DFT results

HSE06+BSE predicts that Al2Ge2O7 [C2/m] has a n_BSE(589 nm) of 1.829.
HSE06+BSE gives MgZnO2 [P-6m2] (at a pressure of 8 GPa) a n_BSE(589 nm) of 1.949.
HSE06+BSE gives RaSr2Se3 [P-3m1] (+2% biaxial strain in the (11-20) plane) a n_BSE(589 nm) of 2.563.
HSE06+BSE gives chalcopyrite BeSiN2 [I-42d] (biaxially strained by -0.75% in the (100) plane) a n_BSE(589 nm) of 2.174.
G0W0+BSE predicts that CaInI3 [Cmcm] has a n_BSE(589 nm) of 2.348.
HSE06+BSE predicts that HfSnO4 [I4_1/amd] has a n_BSE(589 nm) of 2.145.
HSE06+BSE predicts that MgO [Fm-3m] (+0.75% uniaxial strain along [111]) has a n_BSE(589 nm) of 1.849. As measured, unstrained MgO (Fm-3m) has a refractive index of 1.735 (at 589 nm).
HSE06+BSE predicts that Ga4AlBN6 [R3] (-2% uniaxial deformation along [0001]) has a n_BSE(589 nm) of 2.297.
HSE06+BSE predicts that Ba2LuAsO6 [Fm-3m] has a n_BSE(589 nm) of 2.080.
HSE06+BSE gives AlGaSb2O8 [P2] (biaxially strained by -0.5% in the (001) plane) a n_BSE(589 nm) of 2.029.
G0W0+BSE gives MgAs2O6 [P-31m] a n_BSE(589 nm) of 1.857.
G0W0+BSE gives GaAlN2 [P-4m2] (biaxially strained by -0.8% in the (001) plane) a n_BSE(589 nm) of 2.277.